Calculated properties

| Crystal | Space group | System | experiment | Functional | Remark | Result |
|---|---|---|---|---|---|---|
| VMoS3Se | P3m1, no. 156 | lattice parameters set to NbMoS3Se values | - | LDA | - | D(E) averaged from about 0.2 eV below to about 0.2 eV above EF 0.349 states/eV per atom; spin polarization near the Fermi level -32.83 %; largest local spin magnetic moment μ_spin 0.666 μ_B |
| Nb | Fm-3m | - | - | LDA | - | Fermi velocity averaged over the Fermi surface 5.247 10⁵ m/s |
| InGaAl2N4 | Cm, no. 8 | -1.6% biaxial strain parallel to (001) | - | PET-OMAD-S+D3(BJ) (machine-learned potential) | - | ΔE vs. the undeformed cell 5.947 meV atom⁻¹; mean in-plane stress (negative in compression) -5.190 GPa |
| SiGe | P3m1 | +3% biaxial strain in the (0001) plane | - | PBEsol | - | lowest optical phonon frequency at Γ (imaginary shown as negative) 55.42 cm-1 |
| CuNiO2 | Pmmm, no. 47 | - | - | PBE | doubtful | E_f -0.5 eV atom⁻¹ |
| Ag3SbSe3 | R3c | - | - | PBE | - | theoretical density 6.237 g/cm^3; avg. NN distance rNN 2.573 angstrom; lattice parameter along the a axis 11.53 angstrom; c lattice constant 9.462 angstrom; mean distance d_avg of the 3 nearest atoms from the Sb site 2.651 angstrom |
| ThCr2Si2-type BaRu2As2 | - | - | band gap = 0 eV (a metal, no gap) | PW91 | - | calculated bandgap energy 0.0 eV |
| Hf6GaPb | Pm-3, no. 200 | - | - | MACE-MPA-0 (machine-learned potential) | - | longitudinal wave velocity of the polycrystalline aggregate 3.346 km/s; polycrystalline transverse sound velocity 1.875 km/s; Debye temperature ΘD from the average sound velocity 224.1 K |
| In3PAsSb | Cm | -2.4% biaxial strain in the (001) plane | - | PBEsol | - | calculated bandgap energy 0.0 eV |
| lead metastannate | R32, no. 155 | - | - | PBE | - | directional harmonic mean hole mass ⟨1/mh*⟩⁻¹ 1.044 m₀ |
| cobalt monogermanide | P63/mmc, no. 194 | - | - | SevenNet-0 (machine-learned potential) | doubtful: it relaxed to a cell whose proportions differ from the given one's by over 8% | volume per atom 14 Å^3/atom |
| GeSi7 | R3, no. 146 | -1.5% biaxial strain parallel to (0001) | - | PBEsol | - | D(E) averaged from about 0.2 eV below to about 0.2 eV above EF 0.136 states/eV per atom; ΔE vs. the undeformed cell 4.786 meV atom⁻¹; mean in-plane stress (negative in compression) -2.846 GPa |